Calculated properties

According to PBEsol, HfCd5MgO8 [#71] has an enthalpy of formation of -1.7 eV atom⁻¹.
At the PBEsol level, Rh2FeSc3 [#123] shows a volumetric mass density of 7.050 g cm⁻³, a mean NN distance of 2.703 angstrom, a cell parameter a of 3.143 angstrom, a cell parameter along the c axis of 9.456 angstrom and an avg. 1NN shell distance (Sc site) of 2.860 angstrom.
In the lab, V2O5 (Pmmn) shows a volume of 12.91 Å³/atom (diffraction). According to r²SCAN+D3(BJ), β-V2O5 has an average volume per atom of 11 A^3/atom.
According to r²SCAN+D3(BJ)-ATM, VHfI6 [#12] has a computed band gap of 1.5 eV.
At the r2SCAN level, MgSbSe2I [#12] (uniaxially strained by -0.8% along [100]) shows an average volume per atom of 28 A^3/atom.
According to PBEsol, Ga2Co3Ge [#65] (+3.6% shear deformation between [100] and [001]) (remark: without LO-TO splitting) has a top zone-centre optical mode of 274 cm⁻¹.
At the PET-MAD-S 1.6+D3(BJ) (machine-learned potential) level, ZnHg2PbS4 [#25] (remark: doubtful: it relaxed to a cell whose proportions differ from the given one's by over 8%) shows a bulk elastic modulus of 39 GPa.
According to MS2, La2PSb [#166] has an average DOS within approximately ±0.4 eV of the Fermi level of 0.192 states/eV per atom.
At the PBEsol level, CaY2Ru [P4/mmm] shows a bulk resistivity at room temperature of 17 micro-ohm cm.
According to OFR2, SnZrTe [#129] has an average volume per atom of 24 A^3/atom.
At the LDA level, Al4CuPtRh2 [#166] shows an average volume per atom of 13 A^3/atom.
At the PBEsol level, PbGa2Te4 [#12] shows an enthalpy of formation of -0.2 eV atom⁻¹.